| Compound | Space group | measured | Method | Cell volume per atom [Å3/atom] |
|---|---|---|---|---|
| cubic Ni2AlSi3 | Pn-3m | - | r2SCAN | 13.2 |
| tetragonal Tl2Cu11Se7 | I4/mmm | - | r2SCAN | 18.4 |
| δ-AlO(OH) | Pmn21 | volume 7.05 Å³/atom (diffraction) | r2SCAN+rVV10 | 7.0 |
| trigonal K2EuPt2 | P-3m1 | - | PBE | 30.8 |